According to PET-OMAD-S+D3(BJ) (machine-learned potential), GaAl5P6 in P-4m2 has a mean lattice thermal conductivity at 300 K of 40.94 W/(m K), a lattice thermal conductivity across the c axis at 300 K of 44.91 W/(m K), a lattice thermal conductivity along the c axis at 300 K of 32.98 W/(m K) and a mean lattice thermal conductivity at 300 K with a single isotope of each element of 41.45 W/(m K).
According to PET-OMat-S+D3(BJ) (machine-learned potential), In2GaN3 in P-3m1 has a mean lattice thermal conductivity at 300 K of 4.168 W/(m K), a lattice thermal conductivity across the c axis at 300 K of 4.041 W/(m K), a lattice thermal conductivity along the c axis at 300 K of 4.422 W/(m K) and a mean lattice thermal conductivity at 300 K with a single isotope of each element of 4.172 W/(m K).
At the r²SCAN level, CaO in F-43m shows a mean lattice thermal conductivity at 300 K of 47.80 W/(m K) and a mean lattice thermal conductivity at 300 K with a single isotope of each element of 49.27 W/(m K). In the lab, CaO (Fm-3m) shows a thermal conductivity of 27 W/(m K) (300 K).
At the PET-OMat-S (machine-learned potential) level, SrCa2O3 in P-3m1 (under 4 GPa) shows a mean lattice thermal conductivity at 300 K of 9.562 W/(m K), a lattice thermal conductivity across the c axis at 300 K of 10.00 W/(m K), a lattice thermal conductivity along the c axis at 300 K of 8.682 W/(m K) and a mean lattice thermal conductivity at 300 K with a single isotope of each element of 9.661 W/(m K).
At the PBEsol level, Hg4SSe2Te in P-4m2 (remark: doubtful: two programs disagree under PBEsol) shows a mean lattice thermal conductivity at 300 K of 0.749 W/(m K), a lattice thermal conductivity across the c axis at 300 K of 0.825 W/(m K) and a lattice thermal conductivity along the c axis at 300 K of 0.598 W/(m K).
According to PET-OMAD-S (machine-learned potential), Ga5Al3N8 in R3m has a mean lattice thermal conductivity at 300 K of 101.0 W/(m K), a lattice thermal conductivity across the c axis at 300 K of 125.7 W/(m K), a lattice thermal conductivity along the c axis at 300 K of 51.52 W/(m K) and a mean lattice thermal conductivity at 300 K with a single isotope of each element of 112.6 W/(m K).
At the PET-MAD-S 1.6 (machine-learned potential) level, diamond cubic Si shows a mean lattice thermal conductivity at 300 K of 159.6 W/(m K) and a mean lattice thermal conductivity at 300 K with a single isotope of each element of 170.4 W/(m K). In the lab, it shows a thermal conductivity of 150 W/(m K) (diamond cubic, 300 K).
According to r²SCAN, Be8Se7O in P3m1 has a mean lattice thermal conductivity at 300 K of 17.01 W/(m K), a lattice thermal conductivity across the c axis at 300 K of 16.14 W/(m K), a lattice thermal conductivity along the c axis at 300 K of 18.76 W/(m K) and a mean lattice thermal conductivity at 300 K with a single isotope of each element of 18.45 W/(m K).
At the PET-OMat-S (machine-learned potential) level, La2O2Te in I4/mmm ([110] axis strained uniaxially by +1.5%) shows a mean lattice thermal conductivity at 300 K of 5.989 W/(m K), a lattice thermal conductivity across the c axis at 300 K of 7.644 W/(m K), a lattice thermal conductivity along the c axis at 300 K of 2.677 W/(m K) and a mean lattice thermal conductivity at 300 K with a single isotope of each element of 6.143 W/(m K).
According to PET-OMAD-S (machine-learned potential), InAl2P2As in I-4m2 ([110] axis strained uniaxially by -1.2%) has a mean lattice thermal conductivity at 300 K of 23.51 W/(m K), a lattice thermal conductivity across the c axis at 300 K of 26.94 W/(m K) and a mean lattice thermal conductivity at 300 K with a single isotope of each element of 23.56 W/(m K).
According to PET-OMAD-S (machine-learned potential), Al4PAs3 in Amm2 (under 4 GPa) has a mean lattice thermal conductivity at 300 K of 37.97 W/(m K) and a mean lattice thermal conductivity at 300 K with a single isotope of each element of 37.97 W/(m K).
According to PET-OMAD-S+D3(BJ) (machine-learned potential), Mg2STe in I-42d (at 3 GPa) has a mean lattice thermal conductivity at 300 K of 2.559 W/(m K), a lattice thermal conductivity across the c axis at 300 K of 2.654 W/(m K), a lattice thermal conductivity along the c axis at 300 K of 2.371 W/(m K) and a mean lattice thermal conductivity at 300 K with a single isotope of each element of 2.593 W/(m K).
At the PET-OMAD-S+D3(BJ) (machine-learned potential) level, Li3Sb in Pm-3n shows a mean lattice thermal conductivity at 300 K of 10.39 W/(m K) and a mean lattice thermal conductivity at 300 K with a single isotope of each element of 11.87 W/(m K). As measured, Li3Sb (Fm-3m) has a thermal conductivity of 2 W/(m K) (polycrystal, 98% dense, 300 K, less the electrons' part, laser flash with Dulong-Petit heat capacity).
At the PET-OMat-S (machine-learned potential) level, Ga2AlP3 in C2221 shows a mean lattice thermal conductivity at 300 K of 37.55 W/(m K) and a mean lattice thermal conductivity at 300 K with a single isotope of each element of 38.25 W/(m K).
At the PET-OMAD-S (machine-learned potential) level, Si7C in P-4m2 shows a mean lattice thermal conductivity at 300 K of 38.91 W/(m K), a lattice thermal conductivity across the c axis at 300 K of 42.45 W/(m K), a lattice thermal conductivity along the c axis at 300 K of 31.82 W/(m K) and a mean lattice thermal conductivity at 300 K with a single isotope of each element of 40.02 W/(m K).
At the PET-MAD-S 1.6 (machine-learned potential) level, CaSnO3 in Cmcm shows a mean lattice thermal conductivity at 300 K of 13.37 W/(m K) and a mean lattice thermal conductivity at 300 K with a single isotope of each element of 13.64 W/(m K). Experiment gives CaSnO3 (Pnma) a thermal conductivity of 0.0327 W/(cm K) (ceramic, 318.7 K, sample density 5.08 g/cm3, water absorption 0.57%, longitudinal heat flow).
At the PET-MAD-S 1.6 (machine-learned potential) level, Zn3SSe2 in P31m shows a mean lattice thermal conductivity at 300 K of 14.52 W/(m K), a lattice thermal conductivity across the c axis at 300 K of 14.92 W/(m K), a lattice thermal conductivity along the c axis at 300 K of 13.74 W/(m K) and a mean lattice thermal conductivity at 300 K with a single isotope of each element of 15.20 W/(m K).
At the PET-MAD-S 1.6 (machine-learned potential) level, IrSbTe in P213 shows a mean lattice thermal conductivity at 300 K of 16.91 W/(m K) and a mean lattice thermal conductivity at 300 K with a single isotope of each element of 17.39 W/(m K).
According to PET-OMat-S (machine-learned potential), MgCd2S3 in Immm (shear strain of +4.5% between the [010] and [001] directions) has a mean lattice thermal conductivity at 300 K of 1.807 W/(m K) and a mean lattice thermal conductivity at 300 K with a single isotope of each element of 1.812 W/(m K).
According to PET-MAD-S 1.6+D3(BJ) (machine-learned potential), wurtzite MgTe (under 1 GPa) has a mean lattice thermal conductivity at 300 K of 10.55 W/(m K), a lattice thermal conductivity across the c axis at 300 K of 9.868 W/(m K), a lattice thermal conductivity along the c axis at 300 K of 11.90 W/(m K) and a mean lattice thermal conductivity at 300 K with a single isotope of each element of 10.93 W/(m K).
At the PET-MAD-S 1.6 (machine-learned potential) level, MgCd2S2Se in I-4m2 shows a mean lattice thermal conductivity at 300 K of 7.354 W/(m K), a lattice thermal conductivity across the c axis at 300 K of 8.194 W/(m K) and a mean lattice thermal conductivity at 300 K with a single isotope of each element of 7.549 W/(m K).
At the PET-OMat-S (machine-learned potential) level, Cu3AsTe4 in I-42m ([100] axis strained uniaxially by +2%) (remark: metallic, and in good metals electrons carry most of the heat; the lattice part leaves out scattering by electrons, so may be too high) shows a mean lattice thermal conductivity at 300 K of 3.780 W/(m K), a lattice thermal conductivity across the c axis at 300 K of 4.101 W/(m K), a lattice thermal conductivity along the c axis at 300 K of 3.140 W/(m K) and a mean lattice thermal conductivity at 300 K with a single isotope of each element of 3.827 W/(m K). In the lab, unstrained Cu3AsTe4 (phase not stated) shows a thermal conductivity of 5.9 W/(m K) (300 K).
According to PET-MAD-S 1.6 (machine-learned potential), BaSe3 in P-421m ([100] axis strained uniaxially by +3.6%) has a mean lattice thermal conductivity at 300 K of 0.776 W/(m K), a lattice thermal conductivity across the c axis at 300 K of 0.776 W/(m K), a lattice thermal conductivity along the c axis at 300 K of 0.775 W/(m K) and a mean lattice thermal conductivity at 300 K with a single isotope of each element of 0.778 W/(m K). In the lab, unstrained BaSe3 (P-421m) shows a thermal conductivity of 1.07 W/(m K) (polycrystal, 295 K, total thermal conductivity of a semiconductor).
At the PET-OMat-S (machine-learned potential) level, GaAl6BN8 in P-4m2 (-1% (001) biaxial strain) shows a mean lattice thermal conductivity at 300 K of 58.67 W/(m K), a lattice thermal conductivity across the c axis at 300 K of 57.85 W/(m K), a lattice thermal conductivity along the c axis at 300 K of 60.30 W/(m K) and a mean lattice thermal conductivity at 300 K with a single isotope of each element of 60.29 W/(m K).